| Formula | Space group | Case | Method | Remark | Result | observed |
|---|---|---|---|---|---|---|
| Al2CaO4 | P21/m | neutral vacant O site | r2SCAN | - | ΔM_tot per vacancy 0.00 μ_B | - |
| Sr3Ca2Bi3 | P63/mcm | - | r2SCAN+rVV10 | the magnetic order is undecided | magnetic moment per atom 0.12 Bohr magnetons per atom | - |
| BaGe2O5 | Cmce | - | HSEsol | - | theoretical direct band gap 4.09 eV; bandgap calculated with spin–orbit coupling (SOC) 4.09 eV; mass per unit volume 6.32 g/cm³; energy above the lowest-energy combination of other phases 25 meV atom⁻¹ | - |
| Sr2PdGe | Amm2 | (001) surface | r2SCAN | - | E_surf 0.46 J m⁻² | - |
| Co4Fe3Ge2 | P-3m1 | (0001) face | r2SCAN | - | E_surf 2.12 J m⁻² | - |
| LaMgSi | I4/mmm | - | r2SCAN | - | shear modulus of elasticity 42 GPa; Young's modulus of elasticity 102 GPa | - |
| beta-NaFeO2-type MgN2Sn | - | Co-for-Mg substitution | the study of a defect in HSE06 (with r2SCAN's lattice and size correction) | - | depth of the defect donor level from the conduction band edge (HSE06 hybrid functional) 1.54 eV; ionisation energy of the defect's deepest level with respect to the nearer band edge (HSE06) 0.76 eV | - |
| Sr4Ti3O10 | I4/mmm | interstitial K | r2SCAN | - | relaxation volume Ω_rel of an interstitial potassium atom 15.3 Å^3; net cell magnetic moment change ΔM for one added K atom 0.00 μ_B | - |
| AlIn2N3 | I-4m2 | - | r2SCAN+rVV10 | - | mass per unit volume 6.09 g/cm³; energy above the lowest-energy combination of other phases 74 meV atom⁻¹; cohesive energy per atom 4.49 eV/atom | - |
| C4Nb3Zr | R-3m | neutral vacant C site | r2SCAN | - | ΔM_tot per vacancy 0.00 μ_B | - |
| CaCu2V2O8 | P21/c | (001) surface | r2SCAN | - | E_surf 0.52 J m⁻² | - |
| Mn3Sn | Pm-3m | (110) face | r2SCAN | - | E_surf 1.22 J m⁻² | - |
| C2FKO6Pb2 | P63/mmc | - | derived from HSE06, and from the study of self-trapping (r2SCAN+rVV10, with the carrier's self-interaction removed), with any spin-orbit correction | - | theoretical bandgap with any SOC correction, minus the depth of the hole polaron level 2.04 eV | - |
| CRe2SiY | Cmcm | - | r2SCAN | - | heat of formation -0.54 eV/atom | - |
| MnPt7Rh16 | Cm | (001) face | r2SCAN | - | E_surf 2.39 J m⁻² | - |
| Ag7Cu33 | P1 | (001) face | r2SCAN | on the Cu side of (001), next to Cu | Ea(H2O* dissociation, r2SCAN) 0.86 eV; H2O dissociation barrier starting from the gas-phase molecule at the r2SCAN level 0.30 eV; adsorption energy ΔE_ads of H2O dissociated into neighboring fragments, calculated with r2SCAN -0.67 eV; transition-state energy ETS for dissociative adsorption of H2O (r²SCAN) 0.303 eV | - |
| Ti4CO | Imma | - | r2SCAN | - | shear modulus of elasticity 92 GPa; Young's modulus of elasticity 233 GPa | - |
| calcio-olivine (Ca2O4Si) | - | - | r2SCAN+rVV10 | - | mass per unit volume 3.01 g/cm³; energy above the lowest-energy combination of other phases -21 meV atom⁻¹; cohesive energy per atom 6.32 eV/atom | density 2.97 g/cm³ (γ (olivine structure), 293 K) |
| ScRhO3 | P21/c | (110) surface | r2SCAN | may be polar | E_surf 2.11 J m⁻² | - |
| Bi2LaLi | P4/nmm | - | r2SCANh | - | mass per unit volume 8.17 g/cm³; energy above the lowest-energy combination of other phases -13 meV atom⁻¹ | - |
| Mn2Fe(CN)6 | P-31m | interstitial O | r2SCAN | with a doubt in its output | binding energy for single-O insertion 1.27 eV | - |
| A15 Nb3Rh | - | - | r2SCAN | - | shear modulus of elasticity 95 GPa; Young's modulus of elasticity 248 GPa | - |
| GdInNi | P-62m | - | r2SCAN | - | mass per unit volume 8.98 g/cm³; energy above the lowest-energy combination of other phases -2 meV atom⁻¹; cohesive energy per atom 4.20 eV/atom; density of states at the Fermi energy 0.61 per eV per atom | - |
| MgO6Sr2Te | C2/m | - | a hybrid's calculation of manganese's light (HSE06 ΔSCF on r2SCAN+U's structure, scaled to measurement) | - | photon energy of Mn(II) emission 2.027 eV | - |
| HfSi2O6 | C2/c | - | r2SCAN | - | magnetic moment per atom 0.00 Bohr magnetons per atom | - |
| Ca2Pt4Zn3 | Cmce | - | r2SCAN | - | mass per unit volume 11.08 g/cm³; energy above the lowest-energy combination of other phases 33 meV atom⁻¹; cohesive energy per atom 4.30 eV/atom; density of states at the Fermi energy 0.32 per eV per atom | - |
| CaHg8Zn7O16 | C2/m | - | r2SCANh | - | magnetic moment per atom 0.00 Bohr magnetons per atom | - |
| K2AgP | Cmcm | (100) surface | r2SCAN | - | E_surf 0.32 J m⁻² | - |
| In2OSc4 | I4/mmm | (001) face | r2SCAN | on (001), N next to Sc, H to In and Sc | Ea(NH3* dissociation, r2SCAN) 1.13 eV; transition-state energy ETS for dissociative adsorption of NH3 (r²SCAN) -0.064 eV | - |
| Pb4Sn11WTe16 | I4/mmm | - | r2SCAN+rVV10 | - | shear modulus of elasticity 21 GPa; Young's modulus of elasticity 54 GPa | - |
| Cu2SSiTe2 | Imm2 | - | r2SCAN+rVV10 | - | average volume per atom 22.5 Å^3/atom | - |
| O9V4Zn2 | P-1 | - | r2SCAN+U | - | maximum on-site magnetic moment 1.42 μ_B; μ_0M_s 0.46 T; magnetic energy difference ΔE = E_other − EFM (lowest-energy other order) 5 meV per magnetic atom | - |